Se4SnZr (space group P2/m, monoclinic), at 4 GPa by r2SCAN+rVV10 => computed band gap Eg 0.00 eV
CeIr5 (space group P6/mmm, hexagonal) by WC => computed band gap Eg 0.00 eV; vs observed: band gap = 0 eV (a metal, no gap)
Mg2STe (space group P3m1) by r2SCAN0 => computed band gap Eg 3.40 eV
SnPtS4 (space group P-3m1), -1% biaxial strain in the (0001) plane by hybrid DFT (HSE06) => computed band gap Eg 1.43 eV
ordered Ba0.75Sr0.25Te (space group Pm-3m, cubic), under uniaxial strain of +1% in the [110] direction by DFT (LDA) => computed band gap Eg 1.74 eV
B6InSb7 (space group Fmm2, orthorhombic) by hybrid DFT (HSE06) => computed band gap Eg 0.00 eV
ordered Si0.5Ge0.5O2 (space group Cmmm, orthorhombic) by HSE06@PBE => computed band gap Eg 4.63 eV
AlBaGeH (space group P3m1, trigonal) by hybrid DFT (HSE06) => computed band gap Eg 1.25 eV
TaTe4Zr (space group P-3m1, trigonal), under uniaxial strain of +0.75% in the [11-20] direction by DFT-PBE => computed band gap Eg 0.00 eV
ZrO2 (space group Pca21), +1.5% uniaxial strain along [001] by DFT-PBEsol => computed band gap Eg 3.64 eV; vs observed: unstrained ZrO2 (phase not stated): band gap = 5.8 eV
layered perovskite LaLiO4Ti, (001) in-plane biaxial strain of -2.25%, no out-of-plane cell relaxation by RPBE => computed band gap Eg 2.38 eV
N2TaV (space group Pmm2, orthorhombic) by RPBE => computed band gap Eg 0.00 eV
BaCGeO (space group P3m1, trigonal) by hybrid DFT (HSE06) => computed band gap Eg 1.43 eV
Cs4ZnCl6 (space group Im-3m), at 1.5 GPa by DFT-PBE => computed band gap Eg 3.90 eV
rock-salt AgCl (space group Fm-3m), +3% uniaxial strain along [001], other dimensions held by DFT (r2SCAN) => computed band gap Eg 1.39 eV; vs observed: unstrained AgCl (Fm-3m): band gap = 3.25 eV (indirect)
MgGeO3 (magnesium metagermanate) (space group R32, rhombohedral) by PBEsol+D3(BJ) => computed band gap Eg 3.09 eV; vs observed: MgGeO3 (Pbca): optical gap = 5.68 eV (polycrystal, 295 K, diffuse reflectance)